- Zr₂Au₃In₂ (space group R-3m): BEEF-vdW density of states within about 0.2 eV of the Fermi level 0.730 states/eV per atom
- IrRh (space group R-3m): DFT-r2SCAN volume 14.0 Å³ per atom
- Si₅C (space group P3m1): DFT-PBEsol (remark: without LO-TO splitting) top optical phonon 720 cm⁻¹
- GaAl₂N₂As (space group P2₁): DFT (LDA) (remark: doubtful) mean electron mass 0.37 electron masses
- MgTe (space group Fm-3m): GAM volume 27.7 Å³ per atom [observed: MgTe (P63mc): volume 33.00 Å³/atom (diffraction)]
- Na4HgP2 (space group R-3m): evGW0@r2SCAN theoretical band gap 1.80 eV
- CaPd₂Sn (space group C2/m): DFT-HSE06 density of states within about 0.4 eV of the Fermi level 0.400 states/eV per atom
- Pd₂AuIn₄ (space group C2/m): DFT-HSE06 theoretical band gap 0.00 eV
- Hf₃Sn (space group P6₃/mmc): DFT-PBEsol (remark: without LO-TO splitting) top optical phonon 163 cm⁻¹
- NaRuPb₂O₆ (space group R3): DFT-HSE06 (remark: doubtful: it relaxed to a cell whose proportions differ from the given one's by over 8%) volume 14.0 Å³ per atom
- orthorhombic AgAlO₂, -1.2% biaxial strain in the (001) plane: DFT-r2SCAN static permittivity 8.7
- Sb₂S₂Se (space group R-3m): HSE06+D3 volume 25.4 Å³ per atom